Task: estimate the r2SCAN+rVV10 result for Na₂CoTe₂ in Ibam.
Answer: volume per atom 27.3 Å3/atom

When MgAl2S4 (Pnma) is measured, the volume is 19.10 Å³/atom (diffraction).
Task: estimate the DFT (r2SCAN) result for MgAl₂S₄ in P4̄2c.
Answer: volume per atom 29.0 Å3/atom

Task: estimate the DFT (r2SCAN) result for BeHfN₂ in P2₁/c.
Answer: D_calc 9.11 g/cm³, E_hull (compound itself excluded from the hull) 104 meV atom⁻¹ and cohesive energy Ec 6.43 eV per atom

Task: estimate the r2SCAN+rVV10 result for beta-Na₂S₂ in P6₃/mmc.
Answer: bulk modulus B 30 GPa

Task: estimate the r2SCAN+rVV10 result for Cs₂NiFeO₄ in I4̄.
Answer: net magnetic moment μ 0.25 μB per atom

Q: What does r2SCAN+U give for Mn₂MoO₅ in I4₁/amd?
A: The maximum on-site magnetic moment is 4.22 Bohr magnetons, the magnetization is 0.00 T and the min(E_non-FM) − EFM is -35.6 meV per magnetic atom.

Q: What does r2SCAN+rVV10 give for Cu₂IO₆ in P2/m?
A: The volume per atom is 10.7 Å3/atom.

Task: estimate the AFQMC on cohesion (with the RPA's size correction) result for LiBC in P6₃/mmc.
Answer: E_coh (AFQMC) 5.49 eV per atom and proportion of the cohesion energy arising from correlation effects 27 %